First-principles data

r²SCAN gives CaHf2O6Sr in P4/mmm (remark: doubtful: it includes the strain energy of another functional's geometry) a heat of formation of -3.65 eV/atom. GGA-PBE predicts that RuIr2Co in C2/m (-0.8% biaxial strain in the (001) plane) has a density of states within about 0.2 eV of the Fermi energy of 1.155 states/eV per atom, an average band velocity magnitude at EF of 4.174 10⁵ m/s, a spin polarization near the Fermi level of -7.00 %, a largest atomic spin magnetic moment of 1.222 μB, a strain energy per atom of 3.333 meV/atom and a mean in-plane stress σ∥ (positive = tensile) of -4.880 GPa. GGA-PBEsol predicts that Ga2AlP2As in P3m1 (on the lattice of In2AlP2As) has a compression modulus of 37 GPa. vdW-DF2 gives half-Heusler BiPtY a lowest optical phonon frequency at Γ (imaginary shown as negative) of 96.27 1/cm. PET-OMat-S (machine-learned potential) predicts that B33 CuZr has a heat of formation of -0.14 eV/atom. HSE06@PBE gives Al2GaInN4 in Cm a theoretical Eg of 2.95 eV. r²SCAN predicts that HfSi4Ti2Zr in Pm (remark: doubtful: it includes the strain energy of another functional's geometry) has a heat of formation of -0.83 eV/atom. GGA-PBEsol predicts that MgZnO2 in C2/m has a theoretical Eg of 2.17 eV. Experiment gives MgZnO2 (alloy, P63mc) a band gap of 4.5 eV (film).